Simulation summary

GGA-PBEsol run on InAl2NAs2 (Cm), at 12 GPa finished: volume per atom = 17 Å³ per atom
r²SCAN run on Ge4Si (C2/m) finished: volume per atom = 22 Å³ per atom
r²SCAN run on B19 MoRh (remark: without LO-TO splitting) finished: highest phonon wavenumber at q = 0 (without LO–TO splitting) = 218 cm^-1
r²SCAN run on La2NiInC (P4/mmm) finished: out-of-plane (c-axis) ρλ product = 12.44 10⁻¹⁶ Ω m²
r²SCAN run on RuPd5 (No. 189), uniaxially strained by +1.5% along [11-20] (remark: without LO-TO splitting) finished: highest phonon wavenumber at q = 0 (without LO–TO splitting) = 220 cm^-1
HSE06 run on RaCd2Bi2 (No. 164) finished: theoretical band gap E_g = 0.0 eV
r2SCAN+SOC run on InAl3SbAs3 (No. 156), (10-10) biaxial strain, ε = +1.5% finished: strain-induced change in total energy = 4.784 meV per atom, direction-averaged in-plane stress σ_ip (positive for tension) = 1.949 GPa
r²SCAN run on BaBO3 (P1), at 4.5 GPa finished: lattice constant a = 3.672 Å, cell parameter along the b axis = 5.326 Å, cell parameter along the c axis = 7.848 Å, density = 4.631 g/cm^3, average nearest-neighbor distance ⟨d_NN⟩ = 1.619 Å, min. B–1NN distance = 1.324 Å
LDA run on SiO2 (No. 141) finished: volume per atom = 9 Å³ per atom; vs observed: SiO2 (P3221): volume 12.56 Å³/atom (298 K, diffraction)
r²SCAN run on Sr2SiGeO6 (No. 4) finished: ε_∞ (isotropic average) = 2.882, long-wavelength index of refraction (isotropic average) = 1.698
GGA-PBEsol run on Mg2NiAu3 (No. 166) finished: c33 = 175.2 GPa, c44 = 27.56 GPa, VRH Poisson's ratio = 0.362, longitudinal wave velocity of the polycrystalline aggregate = 3.896 km/s, shear sound speed (polycrystalline) = 1.810 km/s, Θ_D (elastic) = 235.1 K
HSE06 run on BaCO3 (R3m), +1% biaxial strain in the (0001) plane finished: out-of-plane strain normal to (0001) = -1.478 %
rVV10 run on TiSe2I2 (No. 12) (remark: without LO-TO splitting) finished: highest phonon wavenumber at q = 0 (without LO–TO splitting) = 313 cm^-1
r²SCAN run on Hf4NiAl (I422) finished: incompressibility = 125 GPa
GGA-PBEsol run on PtAg (No. 187) finished: Θ_D (elastic) = 271.3 K
GFN1-xTB (tight binding) run on SiGe7 (No. 146) finished: mean density of states in a window of roughly ±0.4 eV centred on E_F = 0.230 states/eV per atom, highest Γ-point phonon frequency of the simulation cell = 296.2 cm^-1, ΔE_mix vs. Ia-3 Si and Ia-3 Ge = -23.23 meV per atom
PET-OMAD-S (machine-learned potential) run on monoclinic ZrO2, at 10 GPa finished: volume per atom = 11 Å³ per atom; vs observed: ZrO2 (P21/c) at ambient pressure: volume 11.88 Å³/atom (diffraction)
r²SCAN run on ThSeF2 (Pmmn), on the lattice of ThSF2 finished: lowest ω_opt(Γ) (< 0 if imaginary) = 81.05 cm^-1
GGA-PBEsol run on BaZnSi (No. 187) (remark: doubtful) finished: electron-phonon resistivity at 300 K = 122 uOhm cm
MACE-MPA-0 (machine-learned potential) run on Zr2VAuN (No. 123) finished: polycrystalline shear modulus in the Voigt-Reuss-Hill approximation = 63.25 GPa, Young's modulus (Voigt–Reuss–Hill average) = 165.4 GPa, c11 = 227.8 GPa, c12 = 65.06 GPa, c13 = 106.1 GPa, c33 = 307.7 GPa
vdW-DF3-opt2 run on BaMgO2 (No. 129) (remark: doubtful: the cell is unstable against strain in DFT) finished: c11 = 111.0 GPa, c12 = 161.7 GPa, c13 = 40.41 GPa, c33 = 172.0 GPa, c44 = 40.07 GPa
GGA-PBEsol run on MgP2 (No. 98) finished: theoretical minimum direct energy gap = 1.198 eV
HSE06 run on AgBiOSe (No. 129), (110) biaxial strain, ε = -1.5% finished: lattice constant a = 3.984 Å, cell parameter along the c axis = 9.369 Å, density = 9.198 g/cm^3, average nearest-neighbor distance ⟨d_NN⟩ = 2.543 Å, min. Bi–1NN distance = 2.332 Å, longest Bi bond length in the first coordination shell = 2.332 Å
GFN1-xTB (tight binding) run on W2MoS4Se2 (P-6m2) (remark: doubtful: it relaxed to a cell whose proportions differ from the given one's by over 8%) finished: volume per atom = 18 Å³ per atom